DFT results

Crystal  Space group  experimental value  Method  Result
ThFe8Ga4  I4/mmm, #139  -  DFT (r2SCAN)  enthalpy of formation -0.2 eV atom⁻¹
BaZnOTe  P63mc, #186  -  DFT (r2SCAN)  electronic contribution to the dielectric constant from r2SCAN 5.54
Na7Lu7Cd2O16  P222  -  hybrid DFT (HSE06)  enthalpy of formation -2.6 eV atom⁻¹
VOF2·H2O  Cm, #8  -  r²SCAN+rVV10  V/N 11 Å³/atom
Nb2Co3Be12Ga2  R-3m, #166  -  DFT (r2SCAN)  enthalpy of formation -0.2 eV atom⁻¹
CsAuO  Cmcm, #63  -  hybrid DFT (HSE06)  calculated electronic band gap 2.6 eV
Lu2O3  R-3c, #167  Lu2O3 (Ia-3): band gap = 5.5 eV  hybrid DFT (HSE06)  calculated electronic band gap 5.9 eV
Fe2Co  I4/mmm, #139  -  DFT (r2SCAN)  magnetization M 2.5 μ_B/atom
Ba3O(CO4)  C2/m, #12  -  DFT (r2SCAN)  ρ 5.93 g/cm3; cohesive energy Ec 5.64 eV atom⁻¹
Na2PtSe2  Cmmm, #65  -  r²SCAN+rVV10  enthalpy of formation -0.9 eV atom⁻¹
Sb2S3  Cm, #8  Sb2S3 (Pnma): volume = 24.25 Å³/atom (diffraction)  DFT (r2SCAN)  V/N 28 Å³/atom
Tl2F3  P21/c, #14  -  r²SCAN+rVV10  bulk modulus K 34 GPa
CsAgCuF6  C2/c, #15  -  DFT (r2SCAN)  enthalpy of formation -1.9 eV atom⁻¹
MgSiO3 post-perovskite  -  MgSiO3 (I): formation enthalpy = -1548.9 kJ/mol (298.15 K, HF solution calorimetry)  r²SCAN0  enthalpy of formation -2.9 eV atom⁻¹
ZnMnN2  I-42d, #122  -  DFT (r2SCAN)  largest atomic magnetic moment 2.59 μ_B; spontaneous magnetization 0.78 T; magnitude of the spin polarisation of the Fermi-level density of states 97 %; energy change from FM to the most stable non-FM ordering 22 meV per magnetic atom
CdBePN3  Cc  -  HSEsol  calculated electronic band gap 3.5 eV